Calculated properties

Compound; Space group; Case; Functional; Result; experiment
MnNi2Sc3(1 1 0) surface; P4/mmm; slab thickness = 4.4 Å; r²SCAN; computed band-gap energy 0.00 eV; -
Ag4AuIn; Cmmm; -; r²SCAN; mean density of states in a window of roughly ±0.2 eV centred on EF 0.278 states/eV per atom; -
Al2BaSn2(1 0 0) surface; P4/nmm; slab thickness = 10.1 Å; HSE06; mean density of states in a window of roughly ±0.2 eV centred on EF 0.293 states/eV per atom; -
InO3Sb; R-3; 2D sheet, 1-layer-thick film; rev-vdW-DF2; ΔEf -1.52 eV/atom; -
Ga3NiSr; I4mm; -; r²SCAN+rVV10; mean density of states in a window of roughly ±0.4 eV centred on EF 0.473 states/eV per atom; -
Hf4MgZr5; P4/mmm; -; MACE-MPA-0 (machine-learned potential); average volume per atom 22.8 A^3/atom; -
L12 CrPt3; Pm-3m; -; HSE12s; magnetization M 0.66 μB per atom; saturation moment per atom 0.63 μB (spontaneous magnetization)
In3Zr(1 0 0) surface; I4/mmm; slab thickness = 6.3 Å; HSE06; computed band-gap energy 0.00 eV; -